DFT results

CSi₃O₈ (space group C2/m) was studied in DFT-PBE, where its calculated bandgap energy equals 3.1 eV.
HfMn (space group Pm3̄m) was studied in DFT-PBEsol, where its calculated bandgap energy equals 0.0 eV.
KLaZr₂O₆ (space group I4̄2m) (+1.6% biaxial strain parallel to (001), zero out-of-plane strain) was studied in DFT-PBEsol, where its calculated bandgap energy equals 3.3 eV.
Within DFT (LDA), Ga4N3As (space group Cm) is found to have a calculated bandgap energy of 0.0 eV.
Within DFT (LDA), ordered VSe₀.₂₅Te₁.₇₅ (space group P3m1) (lattice fixed to that of Mo₄SeTe₇) is found to have a calculated bandgap energy of 0.0 eV.
CuCo₂AuSn₂ (space group P3̄m1) was studied in DFT (LDA), where its calculated bandgap energy equals 0.0 eV.
Within DFT (LDA), CdZnAsCl (space group R3m) is found to have a calculated bandgap energy of 0.0 eV.
Within revPBE+U, LaB6 (space group Pm-3m) is found to have a calculated bandgap energy of 0.0 eV.
In3AlAs4 (space group P3m1) (on the lattice of In3AlSb4) was studied in MS2, where its calculated bandgap energy equals 0.0 eV.
WMoSe2Te2 (space group P-6m2) (+1.2% biaxial strain in the (0001) plane) was studied in GW (G0W0@PBE) (remark: doubtful: the step to a band edge, which was taken from another method's bands, may not hold here), where its calculated bandgap energy equals 0.8 eV.
Within PBE0, ZnTe (space group F-43m) (+2.4% biaxial strain in the (001) plane, other dimensions held) is found to have a calculated bandgap energy of 2.2 eV. As measured, unstrained ZnTe (cubic, F-43m) has a band gap of 2.26 eV (300 K).
W₄PI (space group P4mm) was studied in DFT-r2SCAN, where its calculated bandgap energy equals 0.0 eV.
AlN (space group P63/mmc) (-0.75% uniaxial strain along [11-20]) was studied in PBEsol+D3, where its calculated bandgap energy equals 4.7 eV. In experiments on unstrained AlN (phase not stated), the band gap is 6.2 eV (extrapolated to 0 K, Varshni fit).
Within DFT-r2SCAN, VRu (space group Pm3̄m) (lattice fixed to that of VFe) is found to have a calculated bandgap energy of 0.0 eV. Experiment gives unstrained VRu (CsCl type, Pm-3m) a band gap of 0 eV (a metal, no gap).
ordered GaP₀.₅Sb₀.₅ (space group P3m1) was studied in PBEsol+D3(BJ), where its calculated bandgap energy equals 0.0 eV.
Within DFT-PBEsol, Ag₂NiSn (space group P4/nmm) (+3% biaxial strain parallel to (110), zero out-of-plane strain) is found to have a calculated bandgap energy of 0.0 eV.
γ-TiCu (space group P4/nmm) was studied in MS2, where its calculated bandgap energy equals 0.0 eV.
Within DFT-PBEsol, Ti4FeS8 (space group F-43m) is found to have a calculated bandgap energy of 0.0 eV.
A nanosheet of Nb₂Mo₂S₅Se₃ (under an in-plane biaxial strain of +3%) was studied in revPBE, where its calculated bandgap energy equals 0.0 eV.
Ba₂PbHf₃O₉ (space group P4/mmm) (at 5 GPa) was studied in DFT-r2SCAN, where its calculated bandgap energy equals 4.1 eV.
LaY₃O₆ (space group R3) (-1.5% biaxial strain parallel to (0001), zero out-of-plane strain) was studied in vdW-DF-cx, where its calculated bandgap energy equals 4.4 eV.
Within DFT (LDA), BaSrZr2O6 (space group Amm2) (-0.5% uniaxial strain along [001]) is found to have a calculated bandgap energy of 3.1 eV.
SnZr2CGe2 (space group I-4m2) (-3% biaxial strain in the (001) plane) was studied in DFT-PBE, where its calculated bandgap energy equals 0.0 eV.
Within WC, KBiS2 (space group R-3m) is found to have a calculated bandgap energy of 1.3 eV. In the lab, KBiS2 (R-3m) shows a band gap of 1.55 eV (powder, diffuse reflectance).